Computed values

Within r²SCAN+D3(BJ), monoclinic Cs2 Mo1 O2 S2 (#15) (biaxial ε∥ = -1.2%, (001) plane) is found to have a volume of 28 Å³/atom.
Within PET-OMat-S (machine-learned potential), NaRuF6 (R-3) (+0.5% biaxial strain in the (0001) plane) (remark: doubtful: it relaxed to a cell whose proportions differ from the given one's by over 8%) is found to have an energy relative to the unstrained cell of -0.014 meV/atom and a mean in-plane stress, positive in tension of 0.053 GPa.
orthorhombic Ag1 Ca1 Ni1 (#74) was studied in HSE06 (remark: doubtful: it includes the strain energy of another functional's geometry), where its energy of formation equals -0.1 eV/atom.
Within r2SCAN, tetragonal Al3 Nb1 Ni2 (#123) is found to have a phonon-limited resistivity at 300 K of 13 μΩ cm.
Within PET-OMat-S (machine-learned potential), RuTeSe (Pmn21) is found to have a volume of 21 Å³/atom.
Within SG4, BeZnS2 (P-4m2) (remark: without LO-TO splitting) is found to have a top optical phonon of 570 cm-1.
orthorhombic silicon monosulfide (SiS) (#36) was studied in PBEsol+D3(BJ), where its calculated band gap equals 0.5 eV.
rhombohedral niobium diboride (NbB₂) (#166) was studied in r2SCAN, where its elastic Debye temperature equals 761.8 K. Experiment gives NbB2 (P6/mmm) a Debye temperature of 846 K (polycrystal, calorimetric, low-temperature specific heat).
LuMgNO (P4/mmm) was studied in WC, where its hole mass (harmonic mean over directions) equals 0.242 m_e.
Within HSE06, CsH2I (Pmmn) is found to have a calculated band gap of 5.5 eV.
ZrCu2Hg (Fm-3m) (on the lattice of ZrCu2Zn) was studied in HSE06, where its density of states within about 0.2 eV of the Fermi level equals 0.245 states/eV per atom and its mean Fermi velocity equals 7.087 10⁵ m/s.
Within optB86b-vdW, tetragonal Au1 Ca2 Cu1 O4 (#123) is found to have a density of states within about 0.2 eV of the Fermi level of 0.689 states/eV per atom.